DFT results

We ran PBEsol on zinc-blende ZnS in F-43m (+1.5% biaxial strain in the (001) plane) and found that its reciprocal of the direction-averaged inverse hole effective mass is 0.375 m0 and its energy relative to the unstrained structure is 1.923 meV per atom. Experiment gives unstrained ZnS (zincblende, F-43m) a hole mass of 0.59 m_e (300 K).

We ran PBE on zinc-blende AlP (1 GPa) and found that its reciprocal of the direction-averaged inverse hole effective mass is 0.354 m0.

We ran PW91+SOC on InScN2 in P-4m2 (on the lattice of InGaN2) and found that its reciprocal of the direction-averaged inverse hole effective mass is 0.978 m0.

When Ca2STe in No. 123 is calculated with SCAN, the reciprocal of the direction-averaged inverse hole effective mass is 0.378 m0 and the alloy formation enthalpy from the Fm-3m parent compounds CaS and CaTe is 122.9 meV per atom.

When tetragonal BaO2 in I4/mmm is calculated with PBEsol, the reciprocal of the direction-averaged inverse hole effective mass is 2.676 m0.

When Ba3Al3Si2GeH3 in R3 is calculated with PBEsol, the reciprocal of the direction-averaged inverse hole effective mass is 1.707 m0, the Voigt–Reuss–Hill shear modulus is 40.96 GPa, the Hill-averaged Young's modulus is 97.56 GPa, the highest Γ-point phonon frequency of the simulation cell is 1239 cm⁻¹, the alloy formation enthalpy from the P3m1 parent compounds BaAlGeH and BaAlSiH is -0.062 meV per atom and the Poisson's ratio (Voigt–Reuss–Hill average) is 0.191.

We ran PBE on dolomite C2CaMgO6 (remark: doubtful) and found that its reciprocal of the direction-averaged inverse hole effective mass is 4.232 m0.

When antifluorite Na2S (2 GPa) is calculated with LDA (VWN) (remark: doubtful), the reciprocal of the direction-averaged inverse hole effective mass is 0.906 m0.

We ran mBJ on normal spinel Mg2O4Ti (remark: doubtful) and found that its reciprocal of the direction-averaged inverse hole effective mass is 2.540 m0.

We ran LDA on Al2GaN3 in P-3m1 (remark: doubtful) and found that its reciprocal of the direction-averaged inverse hole effective mass is 1.358 m0.

When C2SiZr in No. 156 is calculated with GLLB-SC, the reciprocal of the direction-averaged inverse hole effective mass is 0.566 m0.

When rock-salt MgSe in Fm-3m is calculated with PBEsol, the reciprocal of the direction-averaged inverse hole effective mass is 0.343 m0, the Voigt–Reuss–Hill shear modulus is 44.57 GPa, the Hill-averaged Young's modulus is 109.0 GPa, the elastic stiffness c11 is 127.9 GPa and the elastic stiffness c12 is 34.35 GPa.

When AlGaN2 in No. 156 (under biaxial strain of +1.2% in the (0001) plane) is calculated with RPBE, the reciprocal of the direction-averaged inverse hole effective mass is 1.667 m0, the energy relative to the unstrained structure is 3.950 meV per atom and the mean biaxial stress (tension positive) is 4.707 GPa.

We ran r2SCAN on B2NP in No. 115 (under biaxial strain of -0.5% in the (001) plane) and found that its reciprocal of the direction-averaged inverse hole effective mass is 0.305 m0, its energy relative to the unstrained structure is 0.808 meV per atom and its mean biaxial stress (tension positive) is -2.712 GPa.

We ran PBEsol on Al2GaN4Sc in No. 166 and found that its reciprocal of the direction-averaged inverse hole effective mass is 0.696 m0.

When GaN2Y in No. 156 is calculated with PBEsol (remark: doubtful), the reciprocal of the direction-averaged inverse hole effective mass is 1.686 m0.

We ran LDA on rock-salt CaSe in No. 225 and found that its reciprocal of the direction-averaged inverse hole effective mass is 0.357 m0, its Voigt–Reuss–Hill shear modulus is 37.58 GPa, its Hill-averaged Young's modulus is 92.50 GPa, its elastic stiffness c11 is 132.7 GPa and its elastic stiffness c12 is 19.49 GPa.

We ran PBEsol on BeCdSSe in No. 156 and found that its reciprocal of the direction-averaged inverse hole effective mass is 0.350 m0, its Voigt–Reuss–Hill shear modulus is 25.29 GPa, its Hill-averaged Young's modulus is 66.86 GPa, its elastic stiffness c11 is 83.53 GPa and its elastic stiffness c12 is 43.36 GPa.

We ran PBE on BeMgTe3Zn in No. 156 and found that its reciprocal of the direction-averaged inverse hole effective mass is 0.317 m0, its Voigt–Reuss–Hill shear modulus is 20.19 GPa, its Hill-averaged Young's modulus is 52.35 GPa, its elastic stiffness c11 is 71.98 GPa and its elastic stiffness c12 is 27.65 GPa.

When rock-salt FNa (uniaxial strain ε = -2% along [110]) is calculated with r2SCAN+D4, the reciprocal of the direction-averaged inverse hole effective mass is 2.359 m0, the energy relative to the unstrained structure is 1.499 meV per atom and the longitudinal stress in uniaxial tension (+) or compression (−) is -1.806 GPa.

When cubic perovskite CsF3Hg in No. 221 (5 GPa) is calculated with WC (remark: doubtful), the reciprocal of the direction-averaged inverse hole effective mass is 0.765 m0.

We ran PBE on rutile SnO2 in P42/mnm (at 6 GPa) and found that its reciprocal of the direction-averaged inverse hole effective mass is 1.295 m0.

We ran PBE on rhombohedral KNbO3 in No. 160 (under biaxial strain of -2.25% in the (0001) plane) (remark: doubtful) and found that its reciprocal of the direction-averaged inverse hole effective mass is 1.491 m0.

We ran PBEsol on Mg2N2Sr in No. 164 (under biaxial strain of +1.6% in the (0001) plane) and found that its reciprocal of the direction-averaged inverse hole effective mass is 0.413 m0, its Voigt–Reuss–Hill shear modulus is 70.91 GPa, its Hill-averaged Young's modulus is 168.3 GPa, its elastic stiffness c11 is 178.1 GPa and its elastic stiffness c12 is 39.67 GPa.

We ran LDA on AlGaP2 in No. 115 and found that its reciprocal of the direction-averaged inverse hole effective mass is 0.270 m0.

When MgPbSe2 in No. 166 is calculated with PBEsol, the reciprocal of the direction-averaged inverse hole effective mass is 0.248 m0, the Voigt–Reuss–Hill shear modulus is 30.71 GPa, the Hill-averaged Young's modulus is 78.55 GPa, the elastic stiffness c11 is 93.69 GPa and the elastic stiffness c12 is 36.58 GPa.

We ran PBE on hexagonal Li3P in P63/mmc (+0.5% biaxial strain in the (11-20) plane) and found that its reciprocal of the direction-averaged inverse hole effective mass is 0.642 m0, its energy relative to the unstrained structure is 0.224 meV per atom and its mean biaxial stress (tension positive) is 0.491 GPa.

When CSi in No. 187 is calculated with r2SCAN, the reciprocal of the direction-averaged inverse hole effective mass is 0.531 m0. Experiment gives CSi (6H, P63mc) a hole mass of 1 m_e.

We ran PBEsol on wurtzite AlN in P63mc (at 1.5 GPa) and found that its reciprocal of the direction-averaged inverse hole effective mass is 0.654 m0, its Voigt–Reuss–Hill shear modulus is 119.4 GPa, its Hill-averaged Young's modulus is 300.7 GPa, its elastic stiffness c11 is 386.2 GPa and its elastic stiffness c12 is 143.5 GPa. Experimentally, AlN (P63mc) at ambient pressure has a shear modulus of 126 GPa (ceramic, hot-pressed), a Young's modulus of 320 GPa (295 K, ultrasonic pulse-echo overlap) and a C12 of 140 GPa. Experimentally, AlN (wurtzite, P63mc) at ambient pressure has a C11 of 402.5 GPa.

When zinc-blende GaP in F-43m is calculated with PBEsol, the reciprocal of the direction-averaged inverse hole effective mass is 0.206 m0. In experiments on it, the hole mass is 0.67 m_e (sphalerite).

When GaBAsSb in R3m is calculated with PBEsol, the reciprocal of the direction-averaged inverse hole effective mass is 0.149 m0, the Voigt–Reuss–Hill shear modulus is 58.28 GPa, the Hill-averaged Young's modulus is 141.7 GPa, the elastic stiffness c11 is 169.1 GPa and the elastic stiffness c12 is 42.16 GPa.

We ran PBEsol on F2Hg in No. 225 (6 GPa) and found that its reciprocal of the direction-averaged inverse hole effective mass is 2.194 m0.